Ag$_5$FBr$_4$ [I4/mmm, tetragonal] by PET-MAD-S 1.6 (machine-learned potential) -> E$_{form}$ -0.61 eV per atom
TbMn2FeAl9 [C2/m] by GGA-PBE -> E$_{form}$ -0.34 eV per atom
Ge$_2$Zn$_3$As$_2$O$_2$ [I4/mmm, tetragonal] by GGA-PBEsol -> E$_{form}$ -0.36 eV per atom
Cr7MoN8 [Cm] by PW91 (remark: doubtful: it includes the strain energy of another functional's geometry) -> E$_{form}$ -0.52 eV per atom
strontium calcium fluoride (SrCaF$_4$) [P4/nmm, tetragonal] by GGA-PBE (remark: doubtful: it includes the strain energy of another functional's geometry) -> E$_{form}$ -3.91 eV per atom
SnSi$_7$C$_8$ [R3m, rhombohedral] by GGA-PBEsol -> E$_{form}$ -0.07 eV per atom
Hg$_2$Zn$_2$SeTe$_3$ [Pm, monoclinic] by LDA -> E$_{form}$ -0.30 eV per atom
AlIn$_2$N$_2$As [P3m1, trigonal] by GGA-PBEsol -> E$_{form}$ -0.13 eV per atom
zinc lanthanum scandium oxide (ZnLaScO$_4$) [I4mm, tetragonal] by SevenNet-l3i5 (machine-learned potential) -> E$_{form}$ -2.56 eV per atom
AgIn2Sn [Cmmm] by revTPSS (remark: doubtful: it includes the strain energy of another functional's geometry) -> E$_{form}$ 0.05 eV per atom
rubidium cobalt sulfide (Rb$_2$Co$_3$S$_4$) [Fmmm, orthorhombic] by r²SCAN -> E$_{form}$ -0.84 eV per atom
MnFe2Ni3 [P4/mmm] by rSCAN (remark: doubtful: it includes the strain energy of another functional's geometry) -> E$_{form}$ -0.06 eV per atom
nickel tungsten antimonide (Ni$_2$WSb) [Fm$\bar{3}$m, cubic] by PET-OMat-S (machine-learned potential) -> E$_{form}$ 0.40 eV per atom
Ti2HF [P-4m2] by GGA-PBEsol -> E$_{form}$ -1.14 eV per atom
WMoSe3Te [P3m1] by vdW-DF-cx -> E$_{form}$ -0.48 eV per atom
AlGaN2 [Pmma] by PET-OMAD-S (machine-learned potential) (remark: doubtful: it includes the strain energy of another functional's geometry) -> E$_{form}$ -0.54 eV per atom
W3Mo3PtAg [Pmmm] by r2SCAN+SOC -> E$_{form}$ 0.26 eV per atom
Ge3Si2 [R3m] by GGA-PBE (remark: doubtful: it includes the strain energy of another functional's geometry) -> E$_{form}$ 0.04 eV per atom
FeAs [Fm-3m] by WC (remark: not the ground state; doubtful: it includes the strain energy of another functional's geometry) -> E$_{form}$ 0.22 eV per atom; vs experiment: FeAs (westerveldite, Pnma): formation enthalpy -43.51 kJ/mol (298.15 K)
PtInSn [Pmmn] by r²SCAN (remark: doubtful: it includes the strain energy of another functional's geometry) -> E$_{form}$ -0.56 eV per atom
lanthanum tantalate (LaTaO$_4$) [Cmmm, orthorhombic] by GGA-PBE (remark: doubtful: it includes the strain energy of another functional's geometry) -> E$_{form}$ -2.98 eV per atom
SiC [P3m1] by PET-OMat-S (machine-learned potential) (remark: doubtful: it includes the strain energy of another functional's geometry) -> E$_{form}$ 0.52 eV per atom; vs experiment: SiC (cubic, beta, F-43m): formation enthalpy -65.3 kJ/mol (298.15 K)
ScInSi2O7 [C2] by r²SCAN -> E$_{form}$ -2.98 eV per atom
sodium indium fluoride (NaInF$_4$) [R$\bar{3}$m, rhombohedral] by GGA-PBEsol -> E$_{form}$ -2.61 eV per atom
intermetallic Ag$_4$CuAl$_5$ [P$\bar{6}$m2, hexagonal] by MACE-MPA-0 (machine-learned potential) -> E$_{form}$ -0.06 eV per atom
SnSi$_3$C$_2$Ge$_2$ [Cmm2, orthorhombic] by GGA-PBEsol (remark: doubtful: it includes the strain energy of another functional's geometry) -> E$_{form}$ 0.34 eV per atom
manganese telluride (MnTe) [P6$_3$/mmc, hexagonal] by LDA -> E$_{form}$ -0.03 eV per atom; vs experiment: formation enthalpy -111.3 kJ/mol (powder, 298 K, calorimetry)
intermetallic MnFe$_3$ [P$\bar{6}$m2, hexagonal] by r²SCAN -> E$_{form}$ 0.61 eV per atom
zirconium nitride fluoride (ZrNF) [P$\bar{4}$3m, cubic] by GGA-PBEsol -> E$_{form}$ -2.53 eV per atom
c-zirconia by PW91 -> E$_{form}$ -3.45 eV per atom; vs experiment: ZrO2 (phase not stated): formation enthalpy -260 kcal/mol
Sr5Zn4Al [P4/mmm] by GGA-PBEsol -> E$_{form}$ -0.12 eV per atom
titanium zirconium germanide (TiZrGe) [Cmcm, orthorhombic] by MACE-MPA-0 (machine-learned potential) -> E$_{form}$ -0.67 eV per atom